LaInSe2 [Pmc21]; HSE06; mean atomic volume: 27 Å3/atom
(1 0 1) Zn2Cu4Ca surface [I4/mmm, #139], 7.8 Å film; r²SCAN; workfunction: 4.4 eV
Pb6S2TeSe3 [C2, #5]; PET-MAD-S 1.6 (machine-learned potential); mean atomic volume: 30 Å3/atom
chalcopyrite CuBSe2 [I-42d, #122], mercury at the boron position (Hg_B), 1 in 8; r²SCAN; ΔE_sub: 0.9 eV
PdYAs2 [C2/m, #12], neutral arsenic vacancy (V_As) (4-fold site), 32-atom cell, from the pure elements; PBEsol (remark: doubtful: it relaxed to a cell whose proportions differ from the given one's by over 8%); ΔEf: 1.7 eV
MnBaAs2O8 [C2/m, #12]; HSE06 (remark: not the ground state); shortest interatomic distance: 1.656 Å
K2NiF4-type ZrBa2O4, gadolinium at the zirconium position (Gd_Zr), 1 in 5; PBEsol; calculated widest DOS gap near the Fermi level EF: 3.004 eV; calculated occupied-unoccupied gap: 0.166 eV
wurtzite CdTe [P63mc], Ir substituting for Cd, 1 in 18; PBEsol (remark: doubtful); calculated widest DOS gap near the Fermi level EF: 0.248 eV [experiment: CdTe (wurtzite, P63mc): band gap = 1.53 eV (nanostructure, micro-photoluminescence)]
Al3CoRu2 [P4/nmm, #129], neutral aluminum antisite on the ruthenium site (Al_Ru) (site 2 of 2), 24-atom cell, from the pure elements; PBEsol; ΔEf: 0.3 eV
HgTb [Pm-3m, #221]; PBEsol; a: 3.689 Å; theoretical density: 11.89 g cm⁻³; mean nearest-neighbour (NN) spacing: 3.195 Å; shortest interatomic distance: 3.195 Å [experiment: a = 3.69 Å (diffraction)]
(1 0 0) AgKSe surface [P4/nmm, #129], 17.8 Å film; HSE06; electron affinity (EA): 2.8 eV
(1 0 0) Al2Ga3Sb5 surface [C2, #5], 9.7 Å film; HSE06; calculated band gap Eg: 1.0 eV [experiment: Al0.4Ga0.6Sb (alloy, F-43m): band gap = 1.16 eV (300 K, cast ingot, p-type 8.6e17 to 2.8e18 cm-3, optical)]